First-principles data

At the DFT-PBEsol level, O₆Pt₃Zn (space group Cmmm, orthorhombic) (temperature: 300) shows a lattice thermal conductivity in its best direction at 300 K by the Boltzmann equation in PBEsol of 29.93 W/(m K), a mean lattice thermal conductivity with one isotope of each element at 300 K by the Boltzmann equation in PBEsol of 24.07 W/(m K), a share of the heat-carrying phonons' scattering that is by four-phonon collisions at 300 K by the Boltzmann equation in PBEsol of 10.4 %, a free path beyond which half of the heat is carried at 300 K by the Boltzmann equation in PBEsol of 110.6 nm, a lattice thermal conductivity along a at 300 K by the Boltzmann equation in PBEsol of 23.16 W/(m K) and a lattice thermal conductivity along b at 300 K by the Boltzmann equation in PBEsol of 17.88 W/(m K).
According to DFT-PBEsol, chalcopyrite copper gallium telluride (temperature: 300) has a lattice thermal conductivity in its best direction at 300 K by the Boltzmann equation in PBEsol of 12.89 W/(m K), a mean lattice thermal conductivity with one isotope of each element at 300 K by the Boltzmann equation in PBEsol of 13.15 W/(m K), a share of the heat-carrying phonons' scattering that is by four-phonon collisions at 300 K by the Boltzmann equation in PBEsol of 17.6 %, a free path beyond which half of the heat is carried at 300 K by the Boltzmann equation in PBEsol of 183.1 nm, a lattice thermal conductivity along a at 300 K by the Boltzmann equation in PBEsol of 12.89 W/(m K) and a lattice thermal conductivity along b at 300 K by the Boltzmann equation in PBEsol of 12.89 W/(m K). In the lab, it shows a thermal conductivity of 6.7 W/(m K) (300 K, less the electrons' part, lattice part).
According to DFT-PBEsol, chalcopyrite zinc silicon arsenide (space group I4̄2d, tetragonal) (temperature: 300, grain: 20) has a lattice thermal conductivity in its best direction at 300 K by the Boltzmann equation in PBEsol of 20.12 W/(m K), a mean lattice thermal conductivity with one isotope of each element at 300 K by the Boltzmann equation in PBEsol of 19.88 W/(m K), a share of the heat-carrying phonons' scattering that is by four-phonon collisions at 300 K by the Boltzmann equation in PBEsol of 12.3 %, a free path beyond which half of the heat is carried at 300 K by the Boltzmann equation in PBEsol of 278.7 nm, a lattice thermal conductivity along a at 300 K by the Boltzmann equation in PBEsol of 20.12 W/(m K) and a lattice thermal conductivity along b at 300 K by the Boltzmann equation in PBEsol of 20.12 W/(m K). In the lab, ZnSiAs2 (I-42d) shows a thermal conductivity of 14 W/(m K) (298 K).
At the DFT-PBEsol level, lithium calcium silicate (Li₂CaSiO₄) (space group I4̄2m, tetragonal) (temperature: 300) shows a lattice thermal conductivity in its best direction at 300 K by the Boltzmann equation in PBEsol of 7.84 W/(m K), a mean lattice thermal conductivity with one isotope of each element at 300 K by the Boltzmann equation in PBEsol of 7.01 W/(m K), a share of the heat-carrying phonons' scattering that is by four-phonon collisions at 300 K by the Boltzmann equation in PBEsol of 13.9 %, a free path beyond which half of the heat is carried at 300 K by the Boltzmann equation in PBEsol of 17.6 nm, a lattice thermal conductivity along a at 300 K by the Boltzmann equation in PBEsol of 7.84 W/(m K) and a lattice thermal conductivity along b at 300 K by the Boltzmann equation in PBEsol of 7.84 W/(m K).
At the DFT-PBEsol level, Li2PbGeS4 (space group I-42m) (temperature: 300) shows a lattice thermal conductivity in its best direction at 300 K by the Boltzmann equation in PBEsol of 1.01 W/(m K), a mean lattice thermal conductivity with one isotope of each element at 300 K by the Boltzmann equation in PBEsol of 0.96 W/(m K), a share of the heat-carrying phonons' scattering that is by four-phonon collisions at 300 K by the Boltzmann equation in PBEsol of 25.2 %, a free path beyond which half of the heat is carried at 300 K by the Boltzmann equation in PBEsol of 2.1 nm, a lattice thermal conductivity along a at 300 K by the Boltzmann equation in PBEsol of 1.01 W/(m K) and a lattice thermal conductivity along b at 300 K by the Boltzmann equation in PBEsol of 1.01 W/(m K).
According to DFT-PBEsol, BiNdO₃ (space group R3c, rhombohedral) (temperature: 300) has a lattice thermal conductivity in its best direction at 300 K by the Boltzmann equation in PBEsol of 2.94 W/(m K), a mean lattice thermal conductivity with one isotope of each element at 300 K by the Boltzmann equation in PBEsol of 2.84 W/(m K), a share of the heat-carrying phonons' scattering that is by four-phonon collisions at 300 K by the Boltzmann equation in PBEsol of 12.0 %, a free path beyond which half of the heat is carried at 300 K by the Boltzmann equation in PBEsol of 18.1 nm, a lattice thermal conductivity along a at 300 K by the Boltzmann equation in PBEsol of 2.94 W/(m K) and a lattice thermal conductivity along b at 300 K by the Boltzmann equation in PBEsol of 2.94 W/(m K).
According to DFT-PBEsol, Al₂GeMgN₄ (space group I4̄2m, tetragonal) (temperature: 300) has a lattice thermal conductivity in its best direction at 300 K by the Boltzmann equation in PBEsol of 84.56 W/(m K), a mean lattice thermal conductivity with one isotope of each element at 300 K by the Boltzmann equation in PBEsol of 94.08 W/(m K), a share of the heat-carrying phonons' scattering that is by four-phonon collisions at 300 K by the Boltzmann equation in PBEsol of 1.7 %, a free path beyond which half of the heat is carried at 300 K by the Boltzmann equation in PBEsol of 177.3 nm, a lattice thermal conductivity along a at 300 K by the Boltzmann equation in PBEsol of 84.56 W/(m K) and a lattice thermal conductivity along b at 300 K by the Boltzmann equation in PBEsol of 84.56 W/(m K).
At the DFT-PBEsol level, magnesium tetraboride (MgB₄) (space group Pnma, orthorhombic) (temperature: 300) shows a lattice thermal conductivity in its best direction at 300 K by the Boltzmann equation in PBEsol of 17.09 W/(m K), a mean lattice thermal conductivity with one isotope of each element at 300 K by the Boltzmann equation in PBEsol of 15.36 W/(m K), a share of the heat-carrying phonons' scattering that is by four-phonon collisions at 300 K by the Boltzmann equation in PBEsol of 10.0 %, a free path beyond which half of the heat is carried at 300 K by the Boltzmann equation in PBEsol of 33.1 nm, a lattice thermal conductivity along a at 300 K by the Boltzmann equation in PBEsol of 12.38 W/(m K) and a lattice thermal conductivity along b at 300 K by the Boltzmann equation in PBEsol of 17.09 W/(m K).
At the DFT-PBEsol level, hexagonal InGaO3 (space group P63/mmc) (temperature: 300, grain: 20) shows a lattice thermal conductivity in its best direction at 300 K by the Boltzmann equation in PBEsol of 22.02 W/(m K), a mean lattice thermal conductivity with one isotope of each element at 300 K by the Boltzmann equation in PBEsol of 21.56 W/(m K), a share of the heat-carrying phonons' scattering that is by four-phonon collisions at 300 K by the Boltzmann equation in PBEsol of 4.0 %, a free path beyond which half of the heat is carried at 300 K by the Boltzmann equation in PBEsol of 102.7 nm, a lattice thermal conductivity along a at 300 K by the Boltzmann equation in PBEsol of 22.02 W/(m K) and a lattice thermal conductivity along b at 300 K by the Boltzmann equation in PBEsol of 22.02 W/(m K).
At the DFT-PBEsol level, B1 gallium nitride (temperature: 300, grain: 50) shows a lattice thermal conductivity in its best direction at 300 K by the Boltzmann equation in PBEsol of 8.86 W/(m K), a mean lattice thermal conductivity with one isotope of each element at 300 K by the Boltzmann equation in PBEsol of 8.91 W/(m K), a share of the heat-carrying phonons' scattering that is by four-phonon collisions at 300 K by the Boltzmann equation in PBEsol of 8.9 %, a free path beyond which half of the heat is carried at 300 K by the Boltzmann equation in PBEsol of 9.4 nm, a lattice thermal conductivity along a at 300 K by the Boltzmann equation in PBEsol of 8.86 W/(m K) and a lattice thermal conductivity along b at 300 K by the Boltzmann equation in PBEsol of 8.86 W/(m K). In the lab, GaN (P63mc) shows a thermal conductivity of 2 W/(cm K) (single crystal, 1e+18 carriers per cm³, in the basal plane, 298 K, n-type, laser flash).
At the DFT-PBEsol level, S₄SeZn₅ (space group I4̄, tetragonal) (temperature: 300) shows a lattice thermal conductivity in its best direction at 300 K by the Boltzmann equation in PBEsol of 24.22 W/(m K), a mean lattice thermal conductivity with one isotope of each element at 300 K by the Boltzmann equation in PBEsol of 25.44 W/(m K), a share of the heat-carrying phonons' scattering that is by four-phonon collisions at 300 K by the Boltzmann equation in PBEsol of 17.8 %, a free path beyond which half of the heat is carried at 300 K by the Boltzmann equation in PBEsol of 321.6 nm, a lattice thermal conductivity along a at 300 K by the Boltzmann equation in PBEsol of 24.22 W/(m K) and a lattice thermal conductivity along b at 300 K by the Boltzmann equation in PBEsol of 24.22 W/(m K).
According to DFT-PBEsol, lanthanum tungsten nitride (LaWN₃) (space group R3c, rhombohedral) (temperature: 300, grain: 20) has a lattice thermal conductivity in its best direction at 300 K by the Boltzmann equation in PBEsol of 6.43 W/(m K), a mean lattice thermal conductivity with one isotope of each element at 300 K by the Boltzmann equation in PBEsol of 6.40 W/(m K), a share of the heat-carrying phonons' scattering that is by four-phonon collisions at 300 K by the Boltzmann equation in PBEsol of 5.6 %, a free path beyond which half of the heat is carried at 300 K by the Boltzmann equation in PBEsol of 10.2 nm, a lattice thermal conductivity along a at 300 K by the Boltzmann equation in PBEsol of 6.43 W/(m K) and a lattice thermal conductivity along b at 300 K by the Boltzmann equation in PBEsol of 6.43 W/(m K).
At the DFT-PBEsol level, HfO₄Sn (space group Cmmm, orthorhombic) (temperature: 300) shows a lattice thermal conductivity in its best direction at 300 K by the Boltzmann equation in PBEsol of 40.95 W/(m K), a mean lattice thermal conductivity with one isotope of each element at 300 K by the Boltzmann equation in PBEsol of 29.46 W/(m K), a share of the heat-carrying phonons' scattering that is by four-phonon collisions at 300 K by the Boltzmann equation in PBEsol of 4.1 %, a free path beyond which half of the heat is carried at 300 K by the Boltzmann equation in PBEsol of 66.8 nm, a lattice thermal conductivity along a at 300 K by the Boltzmann equation in PBEsol of 23.45 W/(m K) and a lattice thermal conductivity along b at 300 K by the Boltzmann equation in PBEsol of 22.49 W/(m K).
At the DFT-PBEsol level, Ca3SnTe4 (space group P4/mmm) (temperature: 300) shows a lattice thermal conductivity in its best direction at 300 K by the Boltzmann equation in PBEsol of 5.75 W/(m K), a mean lattice thermal conductivity with one isotope of each element at 300 K by the Boltzmann equation in PBEsol of 5.11 W/(m K), a share of the heat-carrying phonons' scattering that is by four-phonon collisions at 300 K by the Boltzmann equation in PBEsol of 17.0 %, a free path beyond which half of the heat is carried at 300 K by the Boltzmann equation in PBEsol of 21.1 nm, a lattice thermal conductivity along a at 300 K by the Boltzmann equation in PBEsol of 5.75 W/(m K) and a lattice thermal conductivity along b at 300 K by the Boltzmann equation in PBEsol of 5.75 W/(m K).
According to DFT-PBEsol, β-Ga2O3 (space group C2/m) (temperature: 300) has a lattice thermal conductivity in its best direction at 300 K by the Boltzmann equation in PBEsol of 20.94 W/(m K), a mean lattice thermal conductivity with one isotope of each element at 300 K by the Boltzmann equation in PBEsol of 16.35 W/(m K), a share of the heat-carrying phonons' scattering that is by four-phonon collisions at 300 K by the Boltzmann equation in PBEsol of 5.4 %, a free path beyond which half of the heat is carried at 300 K by the Boltzmann equation in PBEsol of 65.4 nm, a lattice thermal conductivity along a at 300 K by the Boltzmann equation in PBEsol of 12.32 W/(m K) and a lattice thermal conductivity along b at 300 K by the Boltzmann equation in PBEsol of 20.94 W/(m K). In experiments on it, the thermal conductivity is 0.2 W/(cm K) (β).
According to DFT-PBEsol, La₄NaS₅ (space group I4/m, tetragonal) (temperature: 300) (remark: without scattering by electrons; metallic, and in good metals electrons carry most of the heat; the lattice part leaves out scattering by electrons, so may be too high) has a lattice thermal conductivity in its best direction at 300 K by the Boltzmann equation in PBEsol of 22.73 W/(m K), a mean lattice thermal conductivity with one isotope of each element at 300 K by the Boltzmann equation in PBEsol of 16.58 W/(m K), a lattice thermal conductivity along a at 300 K by the Boltzmann equation in PBEsol of 13.45 W/(m K), a lattice thermal conductivity along b at 300 K by the Boltzmann equation in PBEsol of 13.45 W/(m K) and a lattice thermal conductivity along c at 300 K by the Boltzmann equation in PBEsol of 22.73 W/(m K).
According to DFT-PBEsol, BiO₄Ti (space group P1̄, triclinic) (temperature: 300) has a lattice thermal conductivity in its best direction at 300 K by the Boltzmann equation in PBEsol of 3.08 W/(m K), a mean lattice thermal conductivity with one isotope of each element at 300 K by the Boltzmann equation in PBEsol of 2.82 W/(m K), a share of the heat-carrying phonons' scattering that is by four-phonon collisions at 300 K by the Boltzmann equation in PBEsol of 8.4 %, a free path beyond which half of the heat is carried at 300 K by the Boltzmann equation in PBEsol of 29.4 nm, a lattice thermal conductivity along a at 300 K by the Boltzmann equation in PBEsol of 3.08 W/(m K) and a lattice thermal conductivity along b at 300 K by the Boltzmann equation in PBEsol of 2.68 W/(m K).
At the DFT-PBEsol level, AgCd₂GaTe₄ (space group I4̄2m, tetragonal) (temperature: 300) shows a lattice thermal conductivity in its best direction at 300 K by the Boltzmann equation in PBEsol of 2.84 W/(m K), a mean lattice thermal conductivity with one isotope of each element at 300 K by the Boltzmann equation in PBEsol of 2.84 W/(m K), a share of the heat-carrying phonons' scattering that is by four-phonon collisions at 300 K by the Boltzmann equation in PBEsol of 24.7 %, a free path beyond which half of the heat is carried at 300 K by the Boltzmann equation in PBEsol of 111.2 nm, a lattice thermal conductivity along a at 300 K by the Boltzmann equation in PBEsol of 2.84 W/(m K) and a lattice thermal conductivity along b at 300 K by the Boltzmann equation in PBEsol of 2.84 W/(m K).
At the DFT-PBEsol level, BeHgTe₂ (space group I4̄2d, tetragonal) (temperature: 300) shows a lattice thermal conductivity in its best direction at 300 K by the Boltzmann equation in PBEsol of 2.29 W/(m K), a mean lattice thermal conductivity with one isotope of each element at 300 K by the Boltzmann equation in PBEsol of 2.22 W/(m K), a share of the heat-carrying phonons' scattering that is by four-phonon collisions at 300 K by the Boltzmann equation in PBEsol of 23.5 %, a free path beyond which half of the heat is carried at 300 K by the Boltzmann equation in PBEsol of 141.9 nm, a lattice thermal conductivity along a at 300 K by the Boltzmann equation in PBEsol of 2.29 W/(m K) and a lattice thermal conductivity along b at 300 K by the Boltzmann equation in PBEsol of 2.29 W/(m K).
According to DFT-PBEsol, CdMgP₄Sn₂ (space group I4̄, tetragonal) (temperature: 300) has a lattice thermal conductivity in its best direction at 300 K by the Boltzmann equation in PBEsol of 12.78 W/(m K), a mean lattice thermal conductivity with one isotope of each element at 300 K by the Boltzmann equation in PBEsol of 13.37 W/(m K), a share of the heat-carrying phonons' scattering that is by four-phonon collisions at 300 K by the Boltzmann equation in PBEsol of 16.4 %, a free path beyond which half of the heat is carried at 300 K by the Boltzmann equation in PBEsol of 288.6 nm, a lattice thermal conductivity along a at 300 K by the Boltzmann equation in PBEsol of 12.78 W/(m K) and a lattice thermal conductivity along b at 300 K by the Boltzmann equation in PBEsol of 12.78 W/(m K).
According to DFT-PBEsol, spinel nickel germanate (temperature: 300) (remark: without scattering by spins) has a lattice thermal conductivity in its best direction at 300 K by the Boltzmann equation in PBEsol of 31.27 W/(m K), a mean lattice thermal conductivity with one isotope of each element at 300 K by the Boltzmann equation in PBEsol of 32.18 W/(m K), a lattice thermal conductivity along a at 300 K by the Boltzmann equation in PBEsol of 31.27 W/(m K), a lattice thermal conductivity along b at 300 K by the Boltzmann equation in PBEsol of 31.27 W/(m K) and a lattice thermal conductivity along c at 300 K by the Boltzmann equation in PBEsol of 31.27 W/(m K).
At the DFT-PBEsol level, gallium arsenide (GaAs) (temperature: 300) shows a lattice thermal conductivity in its best direction at 300 K by the Boltzmann equation in PBEsol of 38.03 W/(m K), a mean lattice thermal conductivity with one isotope of each element at 300 K by the Boltzmann equation in PBEsol of 38.73 W/(m K), a share of the heat-carrying phonons' scattering that is by four-phonon collisions at 300 K by the Boltzmann equation in PBEsol of 11.8 %, a free path beyond which half of the heat is carried at 300 K by the Boltzmann equation in PBEsol of 245.0 nm, a lattice thermal conductivity along a at 300 K by the Boltzmann equation in PBEsol of 38.03 W/(m K) and a lattice thermal conductivity along b at 300 K by the Boltzmann equation in PBEsol of 38.03 W/(m K). Experimentally, it has a thermal conductivity of 0.46 W/(cm K) (high resistivity).
At the DFT-PBEsol level, As₄CdGa₄S (space group R3m, rhombohedral) (temperature: 300, grain: 20) shows a lattice thermal conductivity in its best direction at 300 K by the Boltzmann equation in PBEsol of 17.19 W/(m K), a mean lattice thermal conductivity with one isotope of each element at 300 K by the Boltzmann equation in PBEsol of 15.08 W/(m K), a share of the heat-carrying phonons' scattering that is by four-phonon collisions at 300 K by the Boltzmann equation in PBEsol of 15.5 %, a free path beyond which half of the heat is carried at 300 K by the Boltzmann equation in PBEsol of 117.4 nm, a lattice thermal conductivity along a at 300 K by the Boltzmann equation in PBEsol of 17.19 W/(m K) and a lattice thermal conductivity along b at 300 K by the Boltzmann equation in PBEsol of 17.19 W/(m K).
According to DFT-PBEsol, chalcopyrite magnesium silicon arsenide (space group I4̄2d, tetragonal) (temperature: 300) has a lattice thermal conductivity in its best direction at 300 K by the Boltzmann equation in PBEsol of 11.76 W/(m K), a mean lattice thermal conductivity with one isotope of each element at 300 K by the Boltzmann equation in PBEsol of 11.57 W/(m K), a share of the heat-carrying phonons' scattering that is by four-phonon collisions at 300 K by the Boltzmann equation in PBEsol of 12.5 %, a free path beyond which half of the heat is carried at 300 K by the Boltzmann equation in PBEsol of 132.9 nm, a lattice thermal conductivity along a at 300 K by the Boltzmann equation in PBEsol of 11.76 W/(m K) and a lattice thermal conductivity along b at 300 K by the Boltzmann equation in PBEsol of 11.76 W/(m K).